DSH run on NiPtAg2O4 (space group P2/m, no. 10), -1.5% [010] uniaxial strain finished: calculated direct gap Eg,dir = 2.574 eV
DD-PBE0 run on Sc2InN3 (space group P-3m1, no. 164) finished: calculated direct gap Eg,dir = 2.867 eV
HSE run on TlCdFBr2 (space group P21/m, no. 11) finished: calculated direct gap Eg,dir = 4.256 eV
HSE run on Ca4As2HBr (space group R-3m, no. 166) finished: calculated direct gap Eg,dir = 2.489 eV
HISS run on CsRbSn2O3 (space group R-3m), -2.4% biaxial strain in the (10-10) plane finished: calculated direct gap Eg,dir = 1.862 eV, E_strain = 5.637 meV/atom, half-trace of the in-plane stress tensor (compression negative) = -1.594 GPa
r2SCAN+rVV10+SOC run on GeF4 (space group I-43m, no. 217), P = 6 GPa finished: calculated direct gap Eg,dir = 6.263 eV
GGA-PBEsol run on In2GaAlSb4 (space group P-4m2, no. 115) (remark: doubtful: the gap is so narrow that the bands may be crossed or inverted) finished: calculated direct gap Eg,dir = 0.057 eV
r2SCAN+D3(BJ)-ATM run on Rb5NaSOTe (space group P4mm, no. 99) finished: calculated direct gap Eg,dir = 1.366 eV
HSE run on Ti2N2O (space group C2/m, no. 12) finished: calculated direct gap Eg,dir = 1.745 eV
RS-DDH run on GaAl2N3 (space group I-4m2, no. 119), P = 6 GPa finished: calculated direct gap Eg,dir = 5.203 eV [lab value: GaAl2N3 (alloy, P63mc): band gap = 4.87 eV (film, optical transmittance and reflectance)]
sX-LDA run on B3P2Sb (space group P3m1), +0.75% biaxial strain in the (0001) plane finished: calculated direct gap Eg,dir = 1.784 eV
r2SCAN+D3(BJ) run on Hf3S2Se3Te (space group Cm) finished: calculated direct gap Eg,dir = 0.462 eV